{"formula": "nevskite (BiSe)", "xc": "r²SCAN+rVV10", "mean CLTE (100 K) [×10⁻⁶ K⁻¹]": 13.7, "mean CLTE (200 K) [×10⁻⁶ K⁻¹]": 15.0, "mean CLTE (300 K) [×10⁻⁶ K⁻¹]": 15.3, "mean CLTE (400 K) [×10⁻⁶ K⁻¹]": 15.4, "mean CLTE (500 K) [×10⁻⁶ K⁻¹]": 15.4, "mean CLTE (700 K) [×10⁻⁶ K⁻¹]": 15.5}
{"formula": "Pr₂O₂S", "sg": "P3̄m1, No. 164", "case": "negative charge carriers (e⁻)", "xc": "r²SCAN+SOC", "thermoelectric power at 900 K and a carrier density of 1e+18 cm⁻³ [uV/K]": -648, "thermoelectric power at 900 K and a carrier density of 1e+19 cm⁻³ [uV/K]": -450, "thermoelectric power at 900 K and a carrier density of 1e+20 cm⁻³ [uV/K]": -257, "thermoelectric power at 900 K and a carrier density of 1e+21 cm⁻³ [uV/K]": -101}
{"formula": "Ca2Si5N8", "sg": "Cc", "case": "holes", "xc": "HSE06+SOC", "peak relaxation-time-normalized power factor at 300 K [×10¹⁰ W/(m K² s)]": 10, "peak relaxation-time-normalized power factor at 600 K [×10¹⁰ W/(m K² s)]": 15, "peak relaxation-time-normalized power factor at 900 K [×10¹⁰ W/(m K² s)]": 16}
{"formula": "β-FeBiO₃", "sg": "Pnma, No. 62", "xc": "r²SCAN+U", "pressure derivative of the highest mode frequency [cm-1/GPa]": 5.8, "mode Grüneisen parameter γ of the highest optical phonon": 1.70, "lowest mode Grüneisen constant from 50 cm-1 upwards": 0.7, "B [GPa]": 181, "measured": "FeBiO3 (R3c): bulk modulus = 100 GPa (powder, synchrotron XRD in a diamond anvil cell at room temperature)"}
{"formula": "SnSi₂S₆", "sg": "C2/c, No. 15", "case": "300 K", "xc": "DFT (r2SCAN)", "heat-carrier mean free path (median) [nm]": 49, "thermal-conductivity-weighted median phonon group velocity [km/s]": 2.3, "κ-weighted median phonon relaxation time [ps]": 19}
{"formula": "NbInMg₂O₆", "sg": "R3, No. 146", "xc": "DFT (r2SCAN)", "maximum e_33 over all directions [C/m²]": 0.91, "largest longitudinal piezoelectric charge coefficient [pC/N]": 6.4, "largest piezoelectric shear constant d [pC/N]": 13.0, "magnitude of d_h [pC/N]": 0.5, "maximum g_33 over all directions [mV m/N]": 41.9, "highest electromechanical coupling constant K² (thickness mode) [%]": 2.0}
{"formula": "MgNa₂GeO₄", "sg": "Pc, No. 7", "case": "600 K", "xc": "DFT (r2SCAN)", "frequency at which the normalised accumulated lattice thermal conductivity for 100 nm crystallites reaches 50% [cm^-1]": 70, "frequency at which the normalised accumulated lattice thermal conductivity for 100 nm crystallites reaches 90% [cm^-1]": 185}
{"formula": "Pd₃Rb₂Se₄", "sg": "Fddd, No. 70", "xc": "r²SCAN and r²SCAN+rVV10", "static k value": 9.9}
{"formula": "IrBa₄O₆", "sg": "R3̄c, No. 167", "xc": "DFT (r2SCAN)", "axial thermal expansivity (1/a)(da/dT) at 300 K [×10⁻⁶ K⁻¹]": 13.3, "linear thermal expansion coefficient α_b at 300 K [×10⁻⁶ K⁻¹]": 13.3, "linear thermal expansion coefficient along the c axis at 300 K [×10⁻⁶ K⁻¹]": 8.9}
{"formula": "rhombohedral TiBaO₃", "case": "negative charge carriers (e⁻)", "xc": "HSE06+SOC", "thermoelectric power at 300 K and a carrier density of 1e+18 cm⁻³ [uV/K]": -643, "thermoelectric power at 300 K and a carrier density of 1e+19 cm⁻³ [uV/K]": -446, "thermoelectric power at 300 K and a carrier density of 1e+20 cm⁻³ [uV/K]": -254, "thermoelectric power at 300 K and a carrier density of 1e+21 cm⁻³ [uV/K]": -103}
{"formula": "HfZnBa₂S₅", "sg": "Cmc2₁, No. 36", "xc": "HSE06+SOC", "S_undoped(900 K) with DOS scattering [uV/K]": -1026}
{"formula": "InAl(BO3)2", "sg": "R-3", "case": "at 300 K", "xc": "DFT (r2SCAN)", "frequency at which the normalised accumulated lattice thermal conductivity for 100 nm crystallites reaches 50% [cm^-1]": 129, "frequency at which the normalised accumulated lattice thermal conductivity for 100 nm crystallites reaches 90% [cm^-1]": 353}
{"formula": "MnTlCl₃", "sg": "Pnma, No. 62", "xc": "r²SCAN+U", "remark": "without LO-TO splitting", "highest Γ-point phonon frequency [cm^-1]": 289}
{"formula": "spinel Al₂MgS₄", "case": "600 K", "xc": "DFT (r2SCAN)", "heat-carrier mean free path (median) [nm]": 30, "thermal-conductivity-weighted median phonon group velocity [km/s]": 4.1, "κ-weighted median phonon relaxation time [ps]": 5.7}
{"formula": "InCuPt₂", "sg": "P4/mmm, No. 123", "xc": "PBEsol+SOC", "intraband plasma frequency Ω_p [eV]": 4.7, "root-mean-square Fermi velocity [×10⁶ m/s]": 0.69, "electron–phonon coupling-weighted log-average phonon energy ħω_log [meV]": 11, "Allen–Dynes root-mean-square phonon frequency ω_2 [meV]": 13, "λ⟨(ħω)²⟩ [meV²]": 27, "energy below which phonons contribute 50% of the EPC constant λ [meV]": 12}
{"formula": "CsGeI3", "sg": "R3m", "xc": "r²SCAN and r²SCAN+rVV10", "remark": "signs depend on the cell's orientation", "ionic contribution to the Pockels coefficient r51 [pm/V]": -36.4, "ionic contribution to the Pockels coefficient r22 [pm/V]": 22.6, "ionic contribution to the Pockels coefficient r13 [pm/V]": -15.8, "ionic contribution to the Pockels coefficient r33 [pm/V]": -19.2}